Computed values

LDA run on ordered Si0.375Ge0.625 in Pmm2 finished: theoretical band gap E_g = 0.2 eV
LAK run on ordered Hf0.25Zr0.75C in Pm-3m, -1% uniaxial strain along [111] finished: electronic density of states near the Fermi level (within about 0.2 eV) = 0.096 states/eV per atom
MACE-MPA-0 (machine-learned potential) run on Cd2 Ga1 In3 O8 in R-3m finished: E_f = -1.6 eV/atom
PBEsol run on Mg4 O6 Sn1 Zn1 in P2/m finished: electron band mass = 0.53 m₀
PBEsol run on ordered Al0.2Sc0.8N in I4/m, +0.75% uniaxial strain along [001] finished: elastic strain energy = 0.601 meV/atom, uniaxial stress (tension positive) = 2.563 GPa
HSEsol run on Hf1 Te4 W1, sheet finished: theoretical band gap E_g = 0.0 eV
r2SCAN run on C4 Mo1 Zr3 in C2/m, +4.5% uniaxial strain along [001], other dimensions held finished: electronic density of states near the Fermi level (within about 0.2 eV) = 0.368 states/eV per atom, elastic strain energy = 34.52 meV/atom, uniaxial stress (tension positive) = 19.35 GPa
HSE06 run on Pb2TlTaO6 in Fm-3m finished: theoretical band gap E_g = 3.3 eV
r2SCAN run on hexagonal molybdenum phosphide, -1% biaxial strain in the (0001) plane finished: theoretical band gap E_g = 0.0 eV [experimental value: unstrained MoP (P-6m2): band gap = 0 eV (a metal, no gap)]
HSE06@PBE run on HfWO5 in I4mm, at 5 GPa finished: theoretical band gap E_g = 3.4 eV
r2SCAN run on rock-salt ScS in Fm-3m, +2% biaxial strain in the (001) plane, other dimensions held finished: theoretical band gap E_g = 0.0 eV [experimental value: unstrained ScS (Fm-3m): band gap = 0 eV (metallic, no gap)]
PBEsol run on InGa2AlO6 in Cm, +1% biaxial strain in the (001) plane finished: volume per atom = 11 Å^3/atom
PBE run on Ga8P3As2Sb3 in P3m1 finished: E_f = -0.2 eV/atom
LDA run on Al3 Ga1 Mg2 O8 in C2/m, -2.4% biaxial strain in the (100) plane, other dimensions held finished: electron band mass = 0.35 m₀
RPBE run on InGaBSb3 in P3m1 finished: volume per atom = 29 Å^3/atom
r2SCAN run on As2 Cr1 Na1 O7 in P2_1 finished: magnetic moment = 0.3 μB per atom